First-principles data

[DFT-PBE] PbFCl-type lanthanum oxide chloride: cell length a = 4.129 Å, c lattice constant = 6.985 Å, density = 5.307 g/cc, avg. NN distance r_NN = 2.661 Å, minimum distance from O to its nearest neighbors = 2.394 Å, distance from oxygen to the furthest atom in its first coordination sphere = 2.394 Å; vs measured: a = 4.121, c = 6.88 Å (301 K, X-ray powder diffraction), density = 5.41 g/cm³ (PbFCl type, X-ray density from lattice constants, X-ray diffraction)
[DFT-PBEsol] hexagonal IrCo₃ intermetallic (P-6m2), +1% isotropic strain within the (0001) plane: cell length a = 2.607 Å, c lattice constant = 7.990 Å, density = 13.03 g/cc, avg. NN distance r_NN = 2.465 Å, minimum distance from Co to its nearest neighbors = 2.427 Å, distance from cobalt to the furthest atom in its first coordination sphere = 2.607 Å
[DFT-r2SCAN] hexagonal MgHfHg₆ intermetallic (P-6m2), -2.25% uniaxial strain parallel to [0001]: cell length a = 6.491 Å, c lattice constant = 4.700 Å, density = 13.62 g/cc, avg. NN distance r_NN = 2.976 Å, minimum distance from Hg to its nearest neighbors = 2.972 Å, distance from mercury to the furthest atom in its first coordination sphere = 3.340 Å
[DFT-PBE] Li2ScTaRh4 (R-3m): cell length a = 4.364 Å, c lattice constant = 21.30 Å, density = 9.236 g/cc, avg. NN distance r_NN = 2.623 Å
[DFT-PBEsol] tetragonal yttrium orthotantalate (P-4m2), at 6 GPa: cell length a = 3.521 Å, c lattice constant = 5.260 Å, density = 8.503 g/cc, avg. NN distance r_NN = 2.087 Å, minimum distance from O to its nearest neighbors = 2.014 Å, distance from oxygen to the furthest atom in its first coordination sphere = 2.521 Å; vs measured: YTaO4 (phase not stated) at ambient pressure: density = 7.5 g/cm³ (Nb-activated phosphor)
[DFT (LDA)] CeRu4P12 (Im-3), at 6 GPa: cell length a = 7.890 Å, density = 6.194 g/cc, avg. NN distance r_NN = 2.326 Å, minimum distance from Ru to its nearest neighbors = 2.297 Å, distance from ruthenium to the furthest atom in its first coordination sphere = 2.297 Å, change in cell volume = -2.948 %; vs measured: CeRu4P12 (filled skutterudite, Im-3) at ambient pressure: a = 8.038 Å
[DFT-PBEsol] Sn4S5SeTe2 (Cm), +3% biaxial strain in the (010) plane: cell length a = 13.62 Å, unit-cell parameter b = 7.227 Å, c lattice constant = 8.054 Å, density = 4.986 g/cc, avg. NN distance r_NN = 2.648 Å, minimum distance from Se to its nearest neighbors = 2.683 Å
[DFT-PBEsol] tetragonal Ni₄ZnAl₃ intermetallic (P4/mmm): cell length a = 5.712 Å, c lattice constant = 2.863 Å, density = 6.774 g/cc, avg. NN distance r_NN = 2.466 Å
[DFT-PBE] La2Lu2Si3 (P-6m2), at 1.5 GPa: cell length a = 4.633 Å, c lattice constant = 11.21 Å, density = 5.675 g/cc, avg. NN distance r_NN = 2.736 Å
[DFT-r2SCAN] Sr2ZrHfO6 (P4/mmm), at 16 GPa: cell length a = 4.022 Å, c lattice constant = 8.045 Å, density = 6.904 g/cc, avg. NN distance r_NN = 2.172 Å, minimum distance from Zr to its nearest neighbors = 2.011 Å, distance from zirconium to the furthest atom in its first coordination sphere = 2.025 Å
[DFT-PBEsol] orthorhombic zirconium titanium silicide (ZrTiSi₂) (Pmn2₁), -0.5% isotropic strain within the (001) plane: cell length a = 3.683 Å, unit-cell parameter b = 6.664 Å, c lattice constant = 5.152 Å, density = 5.128 g/cc, avg. NN distance r_NN = 2.520 Å, minimum distance from Si to its nearest neighbors = 2.421 Å
[DFT-PBEsol] tetragonal strontium titanium tin oxide (Sr₂TiSnO₆) (I4/m), -0.5% isotropic strain within the (001) plane: cell length a = 5.557 Å, c lattice constant = 8.058 Å, density = 5.843 g/cc, avg. NN distance r_NN = 2.087 Å, minimum distance from O to its nearest neighbors = 1.946 Å, distance from oxygen to the furthest atom in its first coordination sphere = 2.063 Å
[DFT-PBEsol] orthorhombic molybdenum chromium nitride (Mo₇CrN₈) (Pmm2), +1.2% isotropic strain within the (001) plane: cell length a = 2.845 Å, unit-cell parameter b = 11.34 Å, c lattice constant = 4.831 Å, density = 8.902 g/cc, avg. NN distance r_NN = 2.122 Å, minimum distance from Mo to its nearest neighbors = 2.107 Å
[DFT-PBE] orthorhombic Er₁₀CoGa₅ intermetallic (Fmm2): cell length a = 10.46 Å, unit-cell parameter b = 14.07 Å, c lattice constant = 10.63 Å
[rev-vdW-DF2] trigonal Ge₂Sc₂Te₅ (P-3m1): cell length a = 4.169 Å, c lattice constant = 17.06 Å, density = 5.647 g/cc, avg. NN distance r_NN = 2.916 Å, minimum distance from Te to its nearest neighbors = 2.843 Å, distance from tellurium to the furthest atom in its first coordination sphere = 3.065 Å
[PBE+U] monoclinic rubidium vanadium oxide (RbV₃O₈) (P2₁/m): cell length a = 5.131 Å, unit-cell parameter b = 8.699 Å, c lattice constant = 8.187 Å, conventional unit cell angle β = 98.90 deg; vs measured: a = 4.986 Å (single crystal, single-crystal X-ray diffraction, on the paper's own axes)